Calculated properties

formula; space group; system; method; remark; result; experiment
LiSc; P4/nmm; -; r2SCAN meta-GGA; -; density of states within about 0.2 eV of the Fermi level 1.184 states/eV per atom; -
(0 0 1) Nb4AlTe8 surface; F-43m; 5.6 Å film; SevenNet-0 (machine-learned potential); -; surface energy 0.1 J/m²; -
CsCl-type CoSi; Pm-3m; (110) surface, 7.8 Å film; DFT-LDA; doubtful: it includes the strain energy of another functional's geometry; surface energy 1.3 J/m²; -
CdHgSSe; P3m1; (11-20) surface, 4.2 Å film; revPBE; -; ionization potential 5.5 eV; -
TaNb2CN2; Immm; neutral Ta-on-Nb antisite defect (Ta_{Nb}), 30-atom cell; DFT (PBE); doubtful: the cells may differ in a second way, such as a distortion that only some of them made, so their differences needn't come from the stated change; density of states within about 0.4 eV of the Fermi level 0.403 states/eV per atom; -
(1 1 0) body-centered cubic tantalum surface; -; 13.9 Å film; r2SCAN meta-GGA; -; work function 4.9 eV; work function 4.8 eV (bcc, single crystal, (110) face, thermionic emission)
2H-SnS2; P-3m1; Hf substituting for Sn, 1 in 9; MACE-MPA-0+D3(BJ) (machine-learned potential); -; substitution energy -3.1 eV; -
(1 0 0) GeSi3 surface; Pmn21; 11.6 Å film, hydrogen-capped; DFT (PBE); doubtful: it includes the strain energy of another functional's geometry; surface energy relative to the bulk and H2 molecules 0.173 J/m²; -
ZrNiAl-type YPdAl; -; -; DFT (PBE); -; density of states within about 0.4 eV of the Fermi level 0.682 states/eV per atom; -
hexagonal cadmium telluride; -; -; SevenNet-0 (machine-learned potential); -; volume 36 Å³ per atom; CdTe (F-43m): volume 34.01 Å³/atom (diffraction)
Ta2WCN2; Pm; -; DFT (PBE); -; volume 11 Å³ per atom; -
zinc selenide; -; -; PET-OMat-S+D3(BJ) (machine-learned potential); -; volume 23 Å³ per atom; volume 22.55 Å³/atom (diffraction)
Ga3Al5N8; P3m1; Pb-on-Ga substitution (Pb_{Ga}) (site 2 of 3), 16.7% Pb; PBE+D3; doubtful: the moment doesn't fit the electron count, so bands are partly filled on this k-mesh; "net spin moment of the cell 0.779 μB; largest spin moment on one atom 0.299 μB"; -
InGaN2; R-3m; (10-10) surface, 4.6 Å film; r2SCAN meta-GGA; -; work function 5.0 eV; -
lithium iodide; -; thin film exposing the (001) face, about 15 Å thick; DFT (PBE); -; electron affinity 1.7 eV; -
CsRbZrF6; P-3m1; -; TPSS; -; computed band gap 7.3 eV; -